Simulation summary

Within hybrid DFT (HSE06), Pb3Ga4Al6HfO20 [C2/m] is found to have a calculated direct band gap of 4.41 eV.
Bi₂Pb₂Te₂Se₃ [P3̄m1, no. 164] was studied in HSE06+D3, where its calculated direct band gap equals 0.48 eV, its mass density equals 8.31 g/cm^3 and its energy above the lowest-energy combination of other phases equals 0 meV per atom.
Within hybrid DFT (HSE06), InKSe₂ [Pbca, no. 61] is found to have a calculated direct band gap of 2.47 eV. When InKSe2 (C2/c) is measured, the band gap is 2.71 eV (film, UV/visible spectroscopy).
AgNaSb₂ [Pna2₁, no. 33] was studied in hybrid DFT (HSE06), where its calculated direct band gap equals 1.09 eV, its mass density equals 5.53 g/cm^3 and its energy above the lowest-energy combination of other phases equals 0 meV per atom.
MgBiCaSbO₆ [P2₁, no. 4] was studied in hybrid DFT (HSE06), where its calculated direct band gap equals 4.84 eV, its mass density equals 6.64 g/cm^3 and its energy above the lowest-energy combination of other phases equals 27 meV per atom.
Within hybrid DFT (HSE06), ordered In₀.₅Ga₀.₅S [Pnma, no. 62] is found to have a calculated direct band gap of 2.62 eV.
Within DFT (r2SCAN), O1-NiO₂ is found to have a calculated direct band gap of 1.66 eV.
AlBe₂LiGe₄S₈Cl₈ [C2, no. 5] was studied in hybrid DFT (HSE06), where its calculated direct band gap equals 3.67 eV.
Within r2SCAN+rVV10, GeSbS [P222₁, no. 17] is found to have a calculated direct band gap of 1.37 eV.
N₂O [Pnma, no. 62] was studied in hybrid DFT (HSE06), where its calculated direct band gap equals 7.64 eV.
Mg3Ga3N5 [P21/c] was studied in hybrid DFT (HSE06), where its calculated direct band gap equals 2.41 eV, its calculated E_g (with SOC) equals 2.41 eV, its mass density equals 4.50 g/cm^3 and its energy above the lowest-energy combination of other phases equals 29 meV per atom.
Within hybrid DFT (HSE06), Ga₂C₃N₆ [R3̄c, no. 167] is found to have a calculated direct band gap of 3.10 eV, a calculated E_g (with SOC) of 3.07 eV, a mass density of 3.40 g/cm^3 and an energy above the lowest-energy combination of other phases of 230 meV per atom.
Within hybrid DFT (HSE06), Ga₄Si₃P₃N₁₃ [P4̄3n, no. 218] is found to have a calculated direct band gap of 4.35 eV.
Ba₂Si₃O₈ [P2₁, no. 4] was studied in hybrid DFT (HSE06), where its calculated direct band gap equals 6.28 eV.
pyrochlore Zr₂Y₂O₇ was studied in hybrid DFT (HSE06), where its calculated direct band gap equals 4.46 eV.
Within hybrid DFT (HSE06), GaZn₂O₂N [R3m, no. 160] is found to have a calculated direct band gap of 2.40 eV, a calculated E_g (with SOC) of 2.39 eV, a mass density of 5.82 g/cm^3 and an energy above the lowest-energy combination of other phases of 7 meV per atom.